DFT results

Compound	Space group	System	Functional	Remark	Calculated minimum direct band gap [eV]	expt.
Al4TeSe2S	P3m1	uniaxially strained by -0.8% along [1-100]	HSE06@PBE	-	1.905	-
InBa2NbO6	P4/mmm	under 3 GPa pressure	r2SCAN	-	1.772	-
CaBaZr2O6	P4/mmm	-	HSE06@PBE	-	5.459	-
InGaSe2	P-6m2	at the lattice parameters of InGaS2	r2SCAN+D3(BJ)	-	1.412	-
ScGaO3	P63/mmc	-	HSE06	-	4.805	-
cubic perovskite lead metastannate	Pm-3m	-	GW (G0W0@PBE)	-	3.700	PbSnO3 (Fd-3m): band gap = 2.8 eV (powder, UV-vis diffuse reflectance)
Sc2In2SeTe5	-	free-standing 2D crystal	HSE06	doubtful: the step to a band edge, which was taken from another method's bands, may not hold here	0.932	-
Ga6P4SbAs	Pm	-	PBEsol	-	0.444	-